Calculated properties

## AgB₂CuS₄ [I4̄]
r2SCAN+D4 results
ε_s: 9.2

## ordered Mg₀.₅Zn₀.₅O [Pmmn], +1.5% biaxial strain in the (100) plane, other dimensions held
TPSS results
calculated band gap: 2.31 eV
expt.: Mg0.5Zn0.5O (alloy): band gap = 4.5 eV (film, metastable solid solution)

## half-Heusler PtSnZr, +1.5% uniaxial strain along [001]
r2SCAN results
lowest zone-centre optic mode frequency (negative when imaginary): 162.1 cm⁻¹

## ordered HfS₀.₅SeTe₀.₅ [P3m1]
rVV10 results
K_0: 34 GPa

## Ag3Al2GaSe6 [C2]
rSCAN results
remark: doubtful: it includes the strain energy of another functional's geometry
energy of mixing ΔE_mix (reference states: AgAlSe₂ and AgGaSe₂, both in space group P4̄m2): 1.017 meV/atom

## CGe₄Sn [I4̄m2], at 3 GPa
PET-OMat-S (machine-learned potential) results
lowest zone-centre optic mode frequency (negative when imaginary): 50.19 cm⁻¹

## ordered Cd₀.₅Zn₀.₅Se₀.₂₅Te₀.₇₅ [P3m1]
r2SCAN+rVV10 results
conduction-band effective mass: 0.11 m0

## BiGeIn [Cm]
PBEsol results
atomic volume: 25.0 Å^3/atom

## HgI₃PZn₂ [Pm]
HSE06 results
calculated band gap: 2.30 eV

## CaHgTe₄Zn₂ [I4̄]
PBEsol results
C13: 35.24 GPa
C33: 45.17 GPa
C44: 11.50 GPa
Poisson's ratio (Hill): 0.391
longitudinal sound speed in the polycrystalline material: 3.079 km s⁻¹
speed of sound (shear waves, polycrystal): 1.300 km s⁻¹

## AuCl₃CsK₃ [Pm3̄m]
LDA results
calculated band gap: 3.71 eV

## Au₅Y [P6̄2m]
OFR2 results
atomic volume: 18.6 Å^3/atom

## AuBa [P6₃/mmc]
PBEsol results
electrical resistivity at 300 K: 25.1 uOhm cm

## ordered Mg₀.₄Cd₀.₆Se [I4̄m2]
PET-OMAD-S (machine-learned potential) results
atomic volume: 27.3 Å^3/atom

## Cr3N2 [R-3m], -0.8% uniaxial strain along [1-100]
LDA results
mean density of states in a window of roughly ±0.2 eV centred on E_F: 0.772 states/eV per atom

## CuTe₂Y [R3m]
rVV10 results
remark: doubtful: the gap is so narrow that the bands may be inverted
directionally averaged hole effective mass (harmonic mean): 0.322 m0

## phi-AgIn₂ [I4/mcm], -4.5% biaxial strain in the (110) plane
PET-OMAD-S (machine-learned potential) results
atomic volume: 20.9 Å^3/atom
expt.: unstrained AgIn2 (I4/mcm): volume = 22.17 Å³/atom (diffraction)

## O₆RuSrTe [P312], -2.4% uniaxial strain along [0001]
HSEsol results
calculated band gap: 1.78 eV

## ordered MgTe₀.₅Se₀.₅ [P4/mmm]
LDA results
maximum phonon frequency at Γ (simulation cell): 257.7 cm⁻¹

## N₂VW [P6̄]
HSE06 results
remark: doubtful: it includes the strain energy of another functional's geometry
E_f: -0.74 eV/atom

## Au₂Hf₃Nb₃ [R32]
PBEsol results
calculated band gap: 0.00 eV

## CrB-type BV [Cmcm]
r2SCAN results
K_0: 287 GPa

## AlBi₃Ga₂H₃Rb₃ [R3]
PBEsol results
VRH shear modulus G: 13.81 GPa
Young's modulus E in the Hill approximation: 34.61 GPa
maximum phonon frequency at Γ (simulation cell): 1549 cm⁻¹
energy of mixing ΔE_mix (reference states: RbGaBiH and RbAlBiH, both in space group P3m1): 2.048 meV/atom
Poisson's ratio (Hill): 0.253
longitudinal sound speed in the polycrystalline material: 2.792 km s⁻¹

## N₂ScY [P3̄m1]
PBEsol results
VRH shear modulus G: 138.9 GPa
Young's modulus E in the Hill approximation: 334.4 GPa
C11: 367.8 GPa
C12: 97.84 GPa
C13: 94.62 GPa
C33: 380.3 GPa

## HgMgSe2 [Pmc21]
PET-OMat-S (machine-learned potential) results
remark: without LO-TO splitting
ω_max(Γ): 267 cm⁻¹

## O₆SnV₂ [C2/c]
optB88-vdW results
calculated band gap: 0.49 eV

## FeIr₂Rh [I4̄m2]
r2SCAN results
calculated band gap: 0.00 eV

## Au₂InMgZr₈ [I4/mmm]
r2SCAN results
atomic volume: 22.0 Å^3/atom

## AlZr₄ [I4/m]
r2SCAN+SOC results
atomic volume: 21.7 Å^3/atom

## ordered CaBr₃.₅Cl₀.₅ [P1]
PBEsol results
longitudinal sound speed in the polycrystalline material: 2.623 km s⁻¹
speed of sound (shear waves, polycrystal): 1.456 km s⁻¹
Θ_D (elastic): 155.2 K

## ordered ZrTe₀.₂₅Se₀.₇₅ [I4mm]
LDA results
calculated band gap: 0.00 eV

## Al₆CuTi [Fm3̄m]
PET-OMAD-S (machine-learned potential) results
atomic volume: 15.1 Å^3/atom